A (100)-oriented surface of Ti2NiSn (space group No. 40) (9.1 Å film) was studied in PW91, where its work function φ equals 3.86 eV.
When Co (fcc, Fm-3m) is measured, the work function is 5 eV. A (111)-oriented surface of Co (space group No. 225) (10.0 Å film) was studied in DFT-LDA, where its work function φ equals 5.23 eV.
In the lab, Ru (hcp, P63/mmc) shows a work function of 4.7 eV. Within DFT-LDA, the (111) surface of Ru (space group Fm-3m) (8.8 Å film) is found to have a work function φ of 5.30 eV.
A (111)-oriented surface of L12 TaCo3 (space group No. 221) (8.3 Å film) was studied in GGA-PBE, where its work function φ equals 4.91 eV.
A (010)-oriented surface of NiGe (space group No. 59) (8.4 Å film) was studied in GGA-PBE, where its work function φ equals 4.64 eV.
Within GGA-PBEsol, a (100)-oriented surface of petříčekite (CuSe2) (12.4 Å film) is found to have a work function φ of 5.02 eV.
A (010)-oriented surface of HfZrO4 (space group No. 65) (3.5 Å film) was studied in GGA-PBE, where its work function φ equals 5.70 eV.
A (001)-oriented surface of LaNiBN (space group No. 129) (14.9 Å film) was studied in r²SCAN, where its work function φ equals 2.17 eV.
Within r²SCAN, a (001) film of Ru2Al3 (about 7 Å thick, with Ge for the outermost Al) is found to have a work function φ of 4.57 eV.
As measured, InSe (R3m) has a work function of 4.5 eV ((001) face, XPS secondary-electron cutoff). Within r²SCAN, a (010)-oriented surface of InSe (space group No. 58) (16.6 Å film) is found to have a work function φ of 4.32 eV.
A (010)-oriented surface of TaNbP2 (space group No. 8) (8.4 Å film) was studied in r2SCAN+rVV10, where its work function φ equals 4.82 eV.
A (010)-oriented surface of TaNbWC3 (space group No. 44) (6.7 Å film) was studied in RPBE, where its work function φ equals 3.58 eV.